Calculated properties

Compound  Symmetry  System  Theory  Remark  Volume per atom [Å³/atom]  experiment
CuAu-I ordered In$_{0.5}$Ga$_{0.5}$As  P$\bar{4}$m2, tetragonal  [001] axis strained uniaxially by +1%  DFT-r2SCAN  -  26  -
CaCuPN  P4/nmm  -  vdW-DF-cx  -  14  -
AgHg$_2$InS$_4$  I$\bar{4}$2m, tetragonal  [001] axis strained uniaxially by +1%  DFT-PBEsol  -  25  -
TaV2C2  R-3m  -  DFT-r2SCAN  -  11  -
TiPtSSe3  Pm  +0.75% biaxial strain in the (100) plane  HSE06+D3(BJ)  -  20  -
trigonal BaSi2  P-3m1  -  DFT (LDA)  -  24  volume = 25.20 Å³/atom (diffraction)
BaBi$_2$O$_4$  Cmcm, orthorhombic  -  DFT-PBEsol  -  17  -
cubic BAs  F-43m  -  BLYP  -  15  volume = 13.63 Å³/atom (diffraction)
ZrWS$_4$  Cm, monoclinic  -  r²SCAN+D3(BJ)  -  20  -
NiPt$_5$Fe$_2$  I4/mmm, tetragonal  -  EAM (force field)  -  13  -
GaAl2P3  Imm2  -  PET-MAD-S 1.6 (machine-learned potential)  -  20  -
Mg$_6$HfO$_8$  Fm$\bar{3}$m, cubic  -  DFT-r2SCAN  -  10  -
V2MoCr  F-43m  +3% biaxial strain in the (001) plane  DFT-HSE06  -  13  -
Ca$_4$N$_2$ClI  R$\bar{3}$m, rhombohedral  -  DFT-r2SCAN  -  21  -
rhombohedral La1 O6 Ru1 Sr2  R-3  -  PBE0  not the ground state  15  -
anti-Ruddlesden-Popper Ca$_4$Sb$_2$O  -  -  DFT-PBEsol  -  25  volume = 25.53 Å³/atom (diffraction)
Rb$_2$WOCl$_5$  I4mm, tetragonal  [001] axis strained uniaxially by +0.75%  PET-OMat-S (machine-learned potential)  -  30  -
ordered Si$_{0.5}$Ge$_{0.5}$  P$\bar{3}$m1, trigonal  (0001) in-plane biaxial strain of -0.75%  WC  -  21  -
Ir$_2$CoAl$_4$  R$\bar{3}$m, rhombohedral  -  MACE-MPA-0 (machine-learned potential)  -  15  -
Rb2CaCl2Br2  I4/mmm  -  DFT-r2SCAN  -  35  -
LaAuN  P4/nmm, tetragonal  -  HISS  -  18  -
Na$_3$AlAs$_2$  Ibam, orthorhombic  -  vdW-DF-C09  -  24  -
Mg2SnSiO6  R3  -  PET-OMAD-S (machine-learned potential)  -  10  -
NbRuMo$_4$  Cmm2, orthorhombic  -  SevenNet-l3i5 (machine-learned potential)  -  16  -